First-principles data

TaRu11 (space group R32) | PET-MAD-S 1.6 (machine-learned potential) | lowest optical phonon at the zone centre (negative if imaginary): 99.63 cm⁻¹
FeBr2 (space group P42/mnm) | PBE (remark: not the ground state) | lowest optical phonon at the zone centre (negative if imaginary): 21.39 cm⁻¹
zinc blende ZnS (space group F$\bar{4}$3m), ε$_{biax}$ = +0.8% in the (001) plane | PBEsol | lowest optical phonon at the zone centre (negative if imaginary): 276.0 cm⁻¹ | mean electronic relative permittivity: 6.069 | long-wavelength refractive index (mean over directions): 2.464 | birefringence (extraordinary less ordinary index): -0.014 [measured: unstrained ZnS (F-43m): electronic permittivity 5.13; unstrained ZnS (cubic, F-43m): refractive index 2.36 (polycrystal, at 600 nm, CVD, hot isostatically pressed, multispectral grade); unstrained ZnS (wurtzite, P63mc): size of the birefringence 0.02]
hafnium(IV) selenide (space group P6$_{3}$/mmc) | r2SCAN+rVV10 | lowest optical phonon at the zone centre (negative if imaginary): 16.85 cm⁻¹
Al$_{2}$AsSb (space group R3m), ε$_{biax}$ = -1.5% in the (0001) plane | PET-OMat-S (machine-learned potential) | lowest optical phonon at the zone centre (negative if imaginary): 58.00 cm⁻¹
CdZnSe$_{2}$ (space group P3m1), ε$_{biax}$ = +1% in the (0001) plane | PBEsol | lowest optical phonon at the zone centre (negative if imaginary): 40.18 cm⁻¹
NaFeN (space group P6$_{3}$mc), ε$_{biax}$ = +1% in the (10$\bar{1}$0) plane | PET-OMat-S+D3(BJ) (machine-learned potential) | lowest optical phonon at the zone centre (negative if imaginary): 51.49 cm⁻¹
HfZrCr3N5 (space group Imm2) | PET-OMat-S (machine-learned potential) | lowest optical phonon at the zone centre (negative if imaginary): -91.94 cm⁻¹
monostrontium ruthenate (space group Pm$\bar{3}$m), in the unit cell of SrHfO$_{3}$ | MACE-MPA-0 (machine-learned potential) | lowest optical phonon at the zone centre (negative if imaginary): -66.65 cm⁻¹
Al$_{3}$AsSb$_{2}$ (space group P3m1) | PBE | lowest optical phonon at the zone centre (negative if imaginary): 47.34 cm⁻¹
Al$_{2}$Au (space group Fm$\bar{3}$m), in the unit cell of Al$_{2}$Cu | PBEsol | lowest optical phonon at the zone centre (negative if imaginary): 298.7 cm⁻¹
Pt2S2SeTe (space group P3m1) | rVV10 | lowest optical phonon at the zone centre (negative if imaginary): -202.7 cm⁻¹
In$_{3}$Al$_{2}$PSb$_{4}$ (space group R3m) | MACE-MPA-0 (machine-learned potential) | lowest optical phonon at the zone centre (negative if imaginary): 28.31 cm⁻¹
Pb2MgSe2Te (space group P-3m1), +1.6% uniaxial strain along [0001] | PET-MAD-S 1.6 (machine-learned potential) | lowest optical phonon at the zone centre (negative if imaginary): 45.30 cm⁻¹
ThZn2 (space group P6/mmm), +2.4% shear strain between [1-100] and [11-20] | PET-MAD-S 1.6 (machine-learned potential) | lowest optical phonon at the zone centre (negative if imaginary): 98.13 cm⁻¹
Cd2SeS (space group P-4m2) | SevenNet-0 (machine-learned potential) | lowest optical phonon at the zone centre (negative if imaginary): 49.75 cm⁻¹